Calculated properties

With PET-OMat-S (machine-learned potential), we obtain for B8 aluminium arsenide (remark: without LO-TO splitting) a highest optical phonon frequency at Γ of 327 cm-1. In the lab, AlAs (zinc blende, F-43m) shows a highest zone-centre phonon of 363 cm⁻¹ (Raman).
Calculations on TiMo₂TaSi₄ [Pmm2] with DFT-LDA (remark: doubtful: it includes the strain energy of another functional's geometry) yield a ΔHf of -0.38 eV per atom.
With MACE-MPA-0 (machine-learned potential), we obtain for ordered Sr₀.₅Ca₀.₅O [I4₁/amd] (+1.5% uniaxial strain along [110]) a strain energy of 1.625 meV atom⁻¹ and a uniaxial stress (tension positive) of 2.169 GPa.
Calculations on TiMo₃ [Immm] with r2SCAN+rVV10 yield an atomic volume of 15.5 Å^3/atom.
Calculations on TiNbNi₂Zn₂ [P3̄m1] with HSE06 hybrid DFT yield a bulk modulus of 159 GPa.
With GAM, we obtain for A15 V₃Sn [Pm3̄n] an atomic volume of 15.2 Å^3/atom. When it is measured, the volume is 14.99 Å³/atom (diffraction).
With DFT-LDA, we obtain for Ca₂MgNAs [P4/mmm] (on the lattice of Ca2MgNSb) a calculated band gap Eg of 0.00 eV.
Calculations on GaGe₂Sb [I4̄2d] with GGA-PBEsol yield a density of states within about 0.2 eV of the Fermi energy of 0.037 states/eV per atom, a Voigt–Reuss–Hill shear modulus of 34.20 GPa, a VRH Young's modulus of 85.20 GPa, an elastic modulus C11 of 87.94 GPa, an elastic modulus C12 of 40.54 GPa and an elastic modulus C13 of 38.99 GPa.